Computed values

orthorhombic MnBaO2Br (space group Cmcm), temp. 300 K | r2SCAN+U | a-axis phonon thermal conductivity κph 3.9 W m-1 K-1 | κ_lat (b axis) 1.4 W m-1 K-1 | lattice thermal conductivity along the c axis 9.5 W m-1 K-1
tetragonal Ga2CuAsS2 (space group I-4m2), temp. 600 K | DFT (r2SCAN) | lattice heat conductivity 4.4 W m-1 K-1 | isotopically pure κph 4.5 W m-1 K-1 | lattice thermal conductivity at a crystallite size of 100 nm 2.6 W m-1 K-1 | thermal diffusivity due to phonons 2.2 mm²/s | CV/V 2.03 MJ/(m³ K) | anharmonic linewidth/frequency (heat-capacity-weighted, %) 4.1
orthorhombic Gd2BaO4 (space group Pnma), temp. 600 K | DFT (r2SCAN) | a-axis phonon thermal conductivity κph 1.9 W m-1 K-1 | κ_lat (b axis) 3.6 W m-1 K-1 | lattice thermal conductivity along the c axis 1.7 W m-1 K-1
rhombohedral Ga4B6O15 (space group R3), temp. 300 K | DFT (r2SCAN) | lattice heat conductivity 7.3 W m-1 K-1 | isotopically pure κph 7.4 W m-1 K-1 | lattice thermal conductivity at a crystallite size of 100 nm 4.3 W m-1 K-1 | thermal diffusivity due to phonons 3.2 mm²/s | CV/V 2.28 MJ/(m³ K) | anharmonic linewidth/frequency (heat-capacity-weighted, %) 1.4
yavapaiite-type BaGeP2O8, temp. 300 K | DFT (r2SCAN) | a-axis phonon thermal conductivity κph 3.0 W m-1 K-1 | κ_lat (b axis) 5.0 W m-1 K-1 | lattice thermal conductivity along the c axis 2.4 W m-1 K-1
ZrAl3-type InPd3 (space group I4/mmm), temp. 600 K | DFT (r2SCAN) (remark: metallic, and in good metals electrons carry most of the heat; by r2SCAN, their part is 85 W/(m K) at 300 K; the lattice part leaves out scattering by electrons, so may be too high) | lattice heat conductivity 2.7 W m-1 K-1 | isotopically pure κph 2.7 W m-1 K-1 | lattice thermal conductivity at a crystallite size of 100 nm 2.4 W m-1 K-1 | thermal diffusivity due to phonons 1.0 mm²/s | CV/V 2.57 MJ/(m³ K) | anharmonic linewidth/frequency (heat-capacity-weighted, %) 5.2
alpha-PbO2 (space group Pbcn), at 600 K | DFT (r2SCAN) | lattice heat conductivity 4.2 W m-1 K-1 | isotopically pure κph 4.2 W m-1 K-1 | lattice thermal conductivity at a crystallite size of 100 nm 3.2 W m-1 K-1 | thermal diffusivity due to phonons 1.5 mm²/s | CV/V 2.86 MJ/(m³ K) | anharmonic linewidth/frequency (heat-capacity-weighted, %) 4.2
monoclinic Al4CdO7 (space group C2/c), temp. 600 K | DFT (r2SCAN) | a-axis phonon thermal conductivity κph 4.1 W m-1 K-1 | κ_lat (b axis) 4.0 W m-1 K-1 | lattice thermal conductivity along the c axis 5.5 W m-1 K-1
8H perovskite Ru3Ba4NaO12, temp. 300 K | DFT (r2SCAN) | a-axis phonon thermal conductivity κph 2.2 W m-1 K-1 | κ_lat (b axis) 2.2 W m-1 K-1 | lattice thermal conductivity along the c axis 1.4 W m-1 K-1
triclinic PdP3O9 (space group P-1), temp. 600 K | DFT (r2SCAN) | lattice heat conductivity 2.4 W m-1 K-1 | isotopically pure κph 2.4 W m-1 K-1 | lattice thermal conductivity at a crystallite size of 100 nm 2.0 W m-1 K-1 | thermal diffusivity due to phonons 0.94 mm²/s | CV/V 2.51 MJ/(m³ K) | anharmonic linewidth/frequency (heat-capacity-weighted, %) 3.7
monoclinic In2CaF8 (space group C2/m), temp. 300 K | DFT (r2SCAN) | a-axis phonon thermal conductivity κph 2.7 W m-1 K-1 | κ_lat (b axis) 2.5 W m-1 K-1 | lattice thermal conductivity along the c axis 1.9 W m-1 K-1
Zn2(SO3)(SO4) (space group P-1), at 300 K | DFT (r2SCAN) | a-axis phonon thermal conductivity κph 1.3 W m-1 K-1 | κ_lat (b axis) 1.7 W m-1 K-1 | lattice thermal conductivity along the c axis 2.0 W m-1 K-1
honeycomb layered Co2Na3SbO6, temp. 300 K | r2SCAN+U | lattice heat conductivity 7.4 W m-1 K-1 | isotopically pure κph 7.4 W m-1 K-1 | lattice thermal conductivity at a crystallite size of 100 nm 5.2 W m-1 K-1 | thermal diffusivity due to phonons 2.4 mm²/s | CV/V 3.02 MJ/(m³ K) | anharmonic linewidth/frequency (heat-capacity-weighted, %) 1.9
Pt2SnSe6 (space group C2/m), at 600 K | r2SCAN+rVV10 | a-axis phonon thermal conductivity κph 1.2 W m-1 K-1 | κ_lat (b axis) 15 W m-1 K-1 | lattice thermal conductivity along the c axis 8.2 W m-1 K-1
trigonal AlPbIO6 (space group P312), temp. 600 K | DFT (r2SCAN) | lattice heat conductivity 2.8 W m-1 K-1 | isotopically pure κph 2.8 W m-1 K-1 | lattice thermal conductivity at a crystallite size of 100 nm 2.4 W m-1 K-1 | thermal diffusivity due to phonons 0.99 mm²/s | CV/V 2.80 MJ/(m³ K) | anharmonic linewidth/frequency (heat-capacity-weighted, %) 2.8
monoclinic Nb2Se (space group C2/m), temp. 600 K | DFT (r2SCAN) (remark: metallic, and in good metals electrons carry most of the heat; by r2SCAN, their part is 6.7 W/(m K) at 300 K; the lattice part leaves out scattering by electrons, so may be too high) | lattice heat conductivity 3.4 W m-1 K-1 | isotopically pure κph 3.5 W m-1 K-1 | lattice thermal conductivity at a crystallite size of 100 nm 2.8 W m-1 K-1 | thermal diffusivity due to phonons 1.6 mm²/s | CV/V 2.17 MJ/(m³ K) | anharmonic linewidth/frequency (heat-capacity-weighted, %) 1.2
tetragonal ordered CuIn0.5Al0.5Te2 (space group I-4), temp. 300 K | r2SCAN+rVV10 | a-axis phonon thermal conductivity κph 8.5 W m-1 K-1 | κ_lat (b axis) 8.5 W m-1 K-1 | lattice thermal conductivity along the c axis 7.8 W m-1 K-1
tetragonal InGeNbO6 (space group P4_2nm), temp. 600 K | DFT (r2SCAN) | lattice heat conductivity 5.5 W m-1 K-1 | isotopically pure κph 5.5 W m-1 K-1 | lattice thermal conductivity at a crystallite size of 100 nm 4.4 W m-1 K-1 | thermal diffusivity due to phonons 1.6 mm²/s | CV/V 3.38 MJ/(m³ K) | anharmonic linewidth/frequency (heat-capacity-weighted, %) 4.4
monoclinic MoAlO3 (space group P2_1/m), temp. 600 K | r2SCAN+U | a-axis phonon thermal conductivity κph 12 W m-1 K-1 | κ_lat (b axis) 20 W m-1 K-1 | lattice thermal conductivity along the c axis 7.6 W m-1 K-1
tetragonal AlZn2CuS4 (space group I-42m), temp. 300 K | DFT (r2SCAN) | lattice heat conductivity 12 W m-1 K-1 | isotopically pure κph 12 W m-1 K-1 | lattice thermal conductivity at a crystallite size of 100 nm 4.0 W m-1 K-1 | thermal diffusivity due to phonons 6.4 mm²/s | CV/V 1.93 MJ/(m³ K) | anharmonic linewidth/frequency (heat-capacity-weighted, %) 2.4
monoclinic Ni2BiBP2O10 (space group P2_1/m), temp. 300 K | r2SCAN+U | lattice heat conductivity 3.1 W m-1 K-1 | isotopically pure κph 3.1 W m-1 K-1 | lattice thermal conductivity at a crystallite size of 100 nm 2.2 W m-1 K-1 | thermal diffusivity due to phonons 1.3 mm²/s | CV/V 2.49 MJ/(m³ K) | anharmonic linewidth/frequency (heat-capacity-weighted, %) 2.2
D019 Co3W, temp. 600 K | DFT (r2SCAN) (remark: metallic, and in good metals electrons carry most of the heat; the lattice part leaves out scattering by electrons, so may be too high) | a-axis phonon thermal conductivity κph 8.1 W m-1 K-1 | κ_lat (b axis) 8.1 W m-1 K-1 | lattice thermal conductivity along the c axis 11 W m-1 K-1
perovskite ScGdO3, temp. 300 K | DFT (r2SCAN) | a-axis phonon thermal conductivity κph 4.0 W m-1 K-1 | κ_lat (b axis) 3.8 W m-1 K-1 | lattice thermal conductivity along the c axis 4.3 W m-1 K-1 [experiment: thermal conductivity 3.5 W/(m K) (350 K, 3-omega)]
half-Heusler ScNiBi (space group F-43m), at 600 K | DFT (r2SCAN) | lattice heat conductivity 5.2 W m-1 K-1 | isotopically pure κph 5.3 W m-1 K-1 | lattice thermal conductivity at a crystallite size of 100 nm 3.7 W m-1 K-1 | thermal diffusivity due to phonons 2.6 mm²/s | CV/V 2.05 MJ/(m³ K) | anharmonic linewidth/frequency (heat-capacity-weighted, %) 1.2
triclinic InPdF6 (space group P-1), temp. 300 K | DFT (r2SCAN) | lattice heat conductivity 5.4 W m-1 K-1 | isotopically pure κph 5.4 W m-1 K-1 | lattice thermal conductivity at a crystallite size of 100 nm 4.3 W m-1 K-1 | thermal diffusivity due to phonons 2.1 mm²/s | CV/V 2.59 MJ/(m³ K) | anharmonic linewidth/frequency (heat-capacity-weighted, %) 3.7
monoclinic AlScO3 (space group P2_1/m), temp. 300 K | DFT (r2SCAN) | lattice heat conductivity 29 W m-1 K-1 | isotopically pure κph 29 W m-1 K-1 | lattice thermal conductivity at a crystallite size of 100 nm 15 W m-1 K-1 | thermal diffusivity due to phonons 12 mm²/s | CV/V 2.43 MJ/(m³ K) | anharmonic linewidth/frequency (heat-capacity-weighted, %) 1.0
tetragonal ordered CdTe0.25Se0.25S0.5 (space group I-42m), temp. 300 K | r2SCAN+rVV10 | lattice heat conductivity 4.2 W m-1 K-1 | isotopically pure κph 4.3 W m-1 K-1 | lattice thermal conductivity at a crystallite size of 100 nm 2.1 W m-1 K-1 | thermal diffusivity due to phonons 3.0 mm²/s | CV/V 1.40 MJ/(m³ K) | anharmonic linewidth/frequency (heat-capacity-weighted, %) 2.2
monoclinic NbInO4 (space group C2/m), temp. 300 K | DFT (r2SCAN) | lattice heat conductivity 6.6 W m-1 K-1 | isotopically pure κph 6.6 W m-1 K-1 | lattice thermal conductivity at a crystallite size of 100 nm 4.4 W m-1 K-1 | thermal diffusivity due to phonons 3.0 mm²/s | CV/V 2.22 MJ/(m³ K) | anharmonic linewidth/frequency (heat-capacity-weighted, %) 2.6
tetragonal RhFeMgO4 (space group P4_122), temp. 300 K | r2SCAN+U | lattice heat conductivity 34 W m-1 K-1 | isotopically pure κph 34 W m-1 K-1 | lattice thermal conductivity at a crystallite size of 100 nm 12 W m-1 K-1 | thermal diffusivity due to phonons 12 mm²/s | CV/V 2.87 MJ/(m³ K) | anharmonic linewidth/frequency (heat-capacity-weighted, %) 0.55
rhombohedral BaMn2P2O8 (space group R-3), temp. 600 K | r2SCAN+U | a-axis phonon thermal conductivity κph 1.6 W m-1 K-1 | κ_lat (b axis) 1.6 W m-1 K-1 | lattice thermal conductivity along the c axis 1.0 W m-1 K-1
monoclinic VCsS2 (space group C2/c), temp. 600 K | r2SCAN+rVV10 | lattice heat conductivity 1.1 W m-1 K-1 | isotopically pure κph 1.1 W m-1 K-1 | lattice thermal conductivity at a crystallite size of 100 nm 1.0 W m-1 K-1 | thermal diffusivity due to phonons 0.79 mm²/s | CV/V 1.38 MJ/(m³ K) | anharmonic linewidth/frequency (heat-capacity-weighted, %) 5.6
monoclinic GaNiZnO4 (space group C2/c), temp. 300 K | r2SCAN+U | a-axis phonon thermal conductivity κph 25 W m-1 K-1 | κ_lat (b axis) 24 W m-1 K-1 | lattice thermal conductivity along the c axis 24 W m-1 K-1